DFT results

cubic Na3SbS4, under uniaxial strain of +2% in the [111] direction
functional: DFT (PBEsol)
static dielectric constant κ: 13.0

ScInN2 (R-3m, #166), +3% (11-20) biaxial strain, out-of-plane dimension fixed
functional: DFT (PBEsol)
calculated E_g^dir: 1.955 eV

SnGeN2 (Ima2, #46), under biaxial strain of +1.5% in the (001) plane
functional: DFT (PBEsol)
lattice parameter a: 5.717 Å
length of lattice vector b: 7.813 Å
cell length c: 5.064 Å
crystallographic density D_x: 6.441 g/cm3
mean nearest-neighbour distance: 1.967 Å
shortest bond length from Sn to its first coordination sphere: 2.258 Å

NaBiSeTe (P3m1)
functional: DFT (PBEsol)
crystallographic density D_x: 5.164 g/cm3
mean nearest-neighbour distance: 2.874 Å
lattice parameter a: 5.059 Å
cell length c: 6.362 Å
average distance from the Bi site to its 4 nearest neighbors: 2.913 Å

In7GaN8 (P3m1, #156)
functional: HSE06 hybrid DFT
calculated E_g^dir: 0.851 eV

FeCo2Ni3 (C2/m)
functional: EAM (force field)
remark: without LO-TO splitting
highest-frequency Γ mode without LO–TO splitting: 314 1/cm

W4S3Se5 (P3m1, #156), under uniaxial strain of +2.25% in the [0001] direction
functional: rev-vdW-DF2
remark: doubtful
m_e*: 0.44 m0

O3-NaTiO2 (R-3m, #166)
functional: DFT (PBEsol)
crystallographic density D_x: 4.115 g/cm3
mean nearest-neighbour distance: 2.127 Å
lattice parameter a: 2.955 Å
cell length c: 16.46 Å
average distance from the Ti site to its 6 nearest neighbors: 2.058 Å
experimental value: a = 3.037, c = 16.26 Å (powder XRD)

YPbPS (P4/mmm, #123)
functional: DFT (PBE)
enthalpy of formation: -1.05 eV atom⁻¹

TaNbN2 (P-6m2), +1.5% uniaxial strain along [11-20]
functional: PET-OMat-S (machine-learned potential)
strain energy per atom: 3.983 meV atom⁻¹
tension-positive uniaxial stress: 7.703 GPa

Gd3Al3B2Si (P63/mmc, #194)
functional: PBE+U
highest spin magnetic moment among all atomic sites: 6.940 μB

HfMn2P (I41/amd, #141)
functional: DFT (PBE)
net magnetization: 0.00 μB/atom

Ni4GeSi3 (P21, #4), P = 8 GPa
functional: r2SCAN meta-GGA
calculated energy gap: 0.00 eV

BAl5P6 (Cm, #8)
functional: PBE+D3(BJ)
calculated E_g^dir: 1.218 eV

VSe2, freestanding sheet, biaxial strain ε_∥ = -1%
functional: rSCAN
CBM depth below vacuum: 5.25 eV

LiMgAs (F-43m, #216), under uniaxial strain of +0.75% in the [001] direction
functional: PBE+D2
strain energy per atom: 0.264 meV atom⁻¹
tension-positive uniaxial stress: 0.583 GPa

FeNi2ZnAl2 (Pm, #6), under uniaxial strain of -1% in the [001] direction
functional: PET-OMat-S (machine-learned potential)
volume: 11.9 Å³/atom

Fe5Ni3 (Cmmm, #65)
functional: DFT (PBE)
volume: 11.5 Å³/atom

Sn2Ge2SeS2Te (P1, #1)
functional: DFT (PBE)
orientationally averaged effective hole mass (harmonic average): 0.706 m0

W3MoS8 (P-6m2)
functional: rev-vdW-DF2
enthalpy of formation: -0.98 eV atom⁻¹

BaCaOSe (P4/mmm, #123), P = 3 GPa
functional: DFT (PBE)
m_e*: 0.38 m0

InGa3N4 (Cm, #8), under biaxial strain of -0.5% in the (100) plane
functional: DFT (PBE)
orientationally averaged effective hole mass (harmonic average): 0.302 m0
strain energy per atom: 0.728 meV atom⁻¹
half-trace of the in-plane stress tensor (compression negative): -1.703 GPa

B2 PdCu
functional: DFT (PBEsol)
enthalpy of formation: -0.11 eV atom⁻¹
experimental value: formation enthalpy = -25.3 kJ/mol

R8 Ge, under biaxial strain of +3% in the (0001) plane
functional: r2SCAN meta-GGA
mean density of states in a window of roughly ±0.2 eV centred on E_F: 0.104 states/eV per atom